compound; space group; case; theory; remark; magnetization M [μB per atom]; measured
monoclinic CoLiF₄; P2₁/c, no. 14; (010) slab, 9.6 Å film; DFT-HSE06; not the ground state; 0.7; -
2H-vanadium disulfide; -; -; PBE+D3(BJ); -; 0.3; -
trigonal CrPCl; P3m1, no. 156; two-dimensional structure, 2 layers; rev-vdW-DF2; -; 0.7; -
AlFe₂O₄ spinel; Fd3̄m, no. 227; -; DFT-PBE; -; 1.3; -
orthorhombic CoFe₂; Fmmm, no. 69; -; DFT-PBE; -; 2.3; -
tetragonal ordered FeSe₀.₅Te₀.₅; P4mm, no. 99; two-dimensional structure, 4 layers; rev-vdW-DF2; -; 0.9; -
bcc Fe; Im-3m; -; DFT-PBE; -; 2.2; saturation moment per atom = 2.2 μB (bcc)
monoclinic Cu₃Ni₂; C2/m, no. 12; (001) slab, 15.9 Å film; PW91; -; 0.1; -
L12 FeNi₃; -; (111) slab, 8.2 Å film; vdW-DF-C09; -; 1.2; -
hexagonal chromium disilicide; -; (0001) slab, 4.2 Å film; optB86b-vdW; -; 0.5; -
Co2C; Pnnm; (100) surface, 8.6 Å film; DFT (LDA); -; 0.2; -
MnPTe₃; -; two-dimensional structure; DFT-PBE; -; 0.9; -
rhombohedral SnTiCo₂O₆; R3, no. 146; -; DFT-HSE06; -; 0.6; -
hexagonal PdMnGe; P6̄2m, no. 189; -; DFT-r2SCAN; -; 1.2; net moment = 1.17 μB/atom (at 6 K)
iron monoboride (FeB); -; (001) slab, about 8 Å thick, with Mn for the outermost Fe; revPBE; -; 0.9; -
hexagonal AgCo; P6₃/mmc, no. 194; -; DFT-PBEsol; -; 0.8; -
cubic iron monoaluminide (FeAl); Pm3̄m, no. 221; (110) slab, 10.1 Å film; LDA (VWN); -; 0.6; -
β-cobalt; -; (110) slab, 8.6 Å film; DFT-PBEsol; -; 1.7; -
PdCo6AgIn4; Pmm2; -; DFT-PBEsol; -; 0.6; -
Mn2CoNi; P4/mmm; (110) surface, 6.1 Å film; DFT-PBEsol; -; 2.0; -
Fe2CoNi; P4/mmm; (110) surface, 6.2 Å film; AM05; -; 2.0; -
orthorhombic MnNbP; Pnma, no. 62; (010) slab, 5.4 Å film; DFT (LDA); -; 0.6; -
PdNi; C2/m; (001) surface, 8.6 Å film; DFT-PBEsol; -; 0.5; -
CdCl2-type cobalt(II) chloride; R3̄m, no. 166; two-dimensional structure, 5 layers; rVV10; -; 1.0; -